{"compound": "Sn3CdPb2S6", "space_group": "C2/m, monoclinic", "method": "HSE06", "calculated band gap Eg [eV]": 0.72}
{"compound": "GaAlIn2Ni12", "space_group": "I4/mmm, tetragonal", "system": "ε_biax = -2.4% in the (001) plane, all other strains zero", "method": "PBEsol+DMFT", "calculated band gap Eg [eV]": 0.00}
{"compound": "brookite TiO2", "space_group": "Pbca, orthorhombic", "method": "TASK", "calculated band gap Eg [eV]": 3.16, "observed": "band gap = 3.2 eV (brookite, direct)"}
{"compound": "Ca2NbN3", "space_group": "C2/c", "method": "HSE06", "calculated band gap Eg [eV]": 3.39}
{"compound": "BiTi2Sc2Sb", "space_group": "Cmmm, orthorhombic", "method": "HSE06", "calculated band gap Eg [eV]": 0.00}
{"compound": "CuMo2Al3", "space_group": "P4/mmm, tetragonal", "method": "HISS", "calculated band gap Eg [eV]": 0.00}
{"compound": "AgSbS2", "space_group": "Pnma, orthorhombic", "system": "external pressure of 3 GPa", "method": "GW (G0W0 from PBEsol)", "calculated band gap Eg [eV]": 1.90, "observed": "AgSbS2 (miargyrite, monoclinic, Cc) at ambient pressure: band gap = 1.72 eV (powder, diffuse reflectance spectroscopy)"}
{"compound": "La2OS2", "space_group": "P4/nmm", "method": "HSE06+D3(BJ)", "calculated band gap Eg [eV]": 0.67}
{"compound": "Ni2Pd2CoMn", "space_group": "P2/m, monoclinic", "system": "-0.75% uniaxial deformation along [010]", "method": "HISS", "remark": "doubtful: the cell isn't fully relaxed", "calculated band gap Eg [eV]": 0.00}
{"compound": "Bi2O2S", "space_group": "Pnnm, orthorhombic", "system": "external pressure of 1.5 GPa", "method": "RS-DDH", "remark": "doubtful: the cell's symmetry or starting geometry may have kept it from a lower structure", "calculated band gap Eg [eV]": 1.35}
{"compound": "CoLaBa2O6", "space_group": "Fm-3m, cubic", "system": "+2% equibiaxial strain in (001)", "method": "HSE06", "remark": "doubtful", "calculated band gap Eg [eV]": 1.33}
{"compound": "Sn2IrLa", "space_group": "Cmcm, orthorhombic", "system": "keeping the LaIrGa2 lattice", "method": "r2SCAN+rVV10+SOC", "calculated band gap Eg [eV]": 0.00}
{"compound": "Zn4CdMgSe6", "space_group": "P3m1, trigonal", "system": "ε = -2.25% along [1-100], all other strain components zero", "method": "HSE06", "calculated band gap Eg [eV]": 1.97}
{"compound": "TaTiP", "space_group": "Pnma", "method": "LAK", "calculated band gap Eg [eV]": 0.00}
{"compound": "stannite-type InMn2CuSe4", "space_group": "I-42m, tetragonal", "method": "PBEsol+DMFT", "calculated band gap Eg [eV]": 1.03}
{"compound": "Ga3Zn5La2", "space_group": "P-4m2, tetragonal", "method": "HSE06", "calculated band gap Eg [eV]": 0.00}
{"compound": "In4CdSe7", "space_group": "C2/c, monoclinic", "system": "keeping the CdGa4Se7 lattice", "method": "HSE06", "calculated band gap Eg [eV]": 1.42}
{"compound": "La2Zr2O7", "space_group": "C2/m", "system": "+1.5% biaxial strain in the (001) plane", "method": "PBEsol", "calculated band gap Eg [eV]": 4.04}
{"compound": "Pd4MgSr2Sb3", "space_group": "P-4m2, tetragonal", "system": "+2.4% equibiaxial strain in (100)", "method": "v2-sregTM", "calculated band gap Eg [eV]": 0.00}
{"compound": "V4Pd", "space_group": "Fmmm", "system": "at 12 GPa", "method": "HISS", "calculated band gap Eg [eV]": 0.00}
{"compound": "InCu6La2", "space_group": "P-3m1, trigonal", "method": "MS-PBEl", "calculated band gap Eg [eV]": 0.00}
{"compound": "AlMnNi2C", "space_group": "P4/mmm", "method": "HSE06", "calculated band gap Eg [eV]": 0.00}
{"compound": "Hf3Sc2N4", "space_group": "P-3m1, trigonal", "method": "HSE06", "calculated band gap Eg [eV]": 0.00}
{"compound": "SnMgCl6", "space_group": "R-3, rhombohedral", "method": "DD-PBE0", "calculated band gap Eg [eV]": 4.61}
{"compound": "AlCdCuSe3", "space_group": "Cm, monoclinic", "method": "GW (G0W0 from HSE06)", "calculated band gap Eg [eV]": 1.40}
{"compound": "SnZrS2Se2", "space_group": "P3m1, trigonal", "system": "-1.2% equibiaxial strain in (0001)", "method": "rev-vdW-DF2", "calculated band gap Eg [eV]": 0.33}
{"compound": "Sn2NiCoIn2", "space_group": "R3m, rhombohedral", "method": "r2SCAN", "calculated band gap Eg [eV]": 0.00}
{"compound": "PbSnSeTe", "space_group": "P4/nmm, tetragonal", "system": "-1.5% equibiaxial strain in (001)", "method": "LDA", "calculated band gap Eg [eV]": 0.00}
{"compound": "SiSn", "space_group": "P3m1", "method": "r2SCAN", "calculated band gap Eg [eV]": 0.62}
{"compound": "ZnSn2CaO4", "space_group": "Imm2, orthorhombic", "method": "HSE06+D3", "calculated band gap Eg [eV]": 2.22}
{"compound": "PbZnNi6", "space_group": "P-6m2, hexagonal", "method": "PBEsol", "calculated band gap Eg [eV]": 0.00}
{"compound": "NiFe3N4", "space_group": "P-43m, cubic", "method": "WC", "calculated band gap Eg [eV]": 0.00}